At the r²SCAN level, NbMoSn2 in P2/c shows a volume of 21.0 Å³/atom. According to r²SCAN, Y$_{2}$In$_{3}$N$_{5}$ in P3m1 has an energy of formation of -0.81 eV/atom. At the r²SCAN level, Li$_{6}$TiSi in P$\bar{4}$m2 shows a net moment of 0.00 μB/atom. According to r2SCAN+rVV10, La$_{2}$BiS$_{5}$ in P$\bar{1}$ has a density of 5.39 g/cm³, an energy above competing phases of 43 meV/atom and a cohesive energy of 5.02 eV/atom. According to r²SCAN, ZnPdScF$_{7}$ in P2$_{1}$2$_{1}$2 has a net moment of 0.00 μB/atom. At the HSE level, La$_{5}$PtGa$_{3}$P in Imm2 shows a calculated band gap of 0.00 eV. According to r²SCAN, Ca$_{3}$Hf$_{2}$Ge in Pm has a volume of 30.1 Å³/atom. At the r2SCAN+rVV10 level, half-Heusler LuPtSb shows an energy of formation of -1.30 eV/atom. At the r2SCAN+U level, MnRuO3 in R-3 shows an energy of formation of -1.55 eV/atom. At the r2SCAN+U level, TiV$_{2}$O$_{6}$ in P4$_{2}$/mnm shows a calculated band gap of 0.75 eV. According to r2SCAN+U, InAl$_{2}$TiO$_{6}$ in P$\bar{1}$ has an energy of formation of -2.93 eV/atom. At the r2SCAN+U level, Y$_{3}$GaO$_{6}$ in Pm (nonmagnetic calculation) shows a volume of 12.8 Å³/atom. According to r²SCAN, MgCoS$_{2}$ in I$\bar{4}$2d has a density of 2.99 g/cm³, an energy above competing phases of 60 meV/atom and a cohesive energy of 4.12 eV/atom. At the r²SCAN level, Sc$_{5}$Si$_{6}$ in Cmmm shows a density of 3.34 g/cm³, an energy above competing phases of 29 meV/atom, a cohesive energy of 5.13 eV/atom and a states at Fermi level of 0.37 per eV per atom. In the lab, Gd2Ge2O7 (P1) shows a volume of 13.02 Å³/atom (diffraction). According to r²SCAN, Gd2Ge2O7 in P1 has a volume of 13.0 Å³/atom. According to r2SCAN+rVV10, the (101) surface plane of InSn$_{3}$Sb in Imma has a surface energy of 0.59 J/m2. According to r2SCAN+U, SrMnVO$_{5}$ in C2/c has a net moment of 0.00 μB/atom. According to r2SCAN+rVV10, SrGa$_{4}$Bi$_{2}$Sb$_{2}$ in P$\bar{3}$m1 has a volume of 30.2 Å³/atom. At the GGA-PBEsol level, the (100) surface plane of Hf$_{3}$Co$_{2}$Pd$_{13}$Sn$_{2}$ in C2/m shows a surface energy of 1.85 J/m2. According to r2SCAN+rVV10, the (01$\bar{1}$5) surface plane of Li$_{2}$HfTeO$_{6}$ in R3 has a surface energy of 1.69 J/m2. According to HSE06+D3, CuAu$_{3}$TeSe in R3m has a net moment of 0.00 μB/atom. At the r2SCAN+rVV10 level, Fe$_{2}$PdSb$_{6}$ in P2$_{1}$ shows a largest atomic moment of 1.54 μB, a magnetisation of 0.00 T, a size of the spin polarisation at Fermi level of 0.00 % and a lead of parallel spins over the best other order of -43 meV per magnetic atom. According to HSE, tetragonal MoFeO4 in I41md has a net moment of 0.00 μB/atom. According to r2SCAN+rVV10, CuTiSbS$_{4}$ in P3m1 has a calculated band gap of 0.00 eV.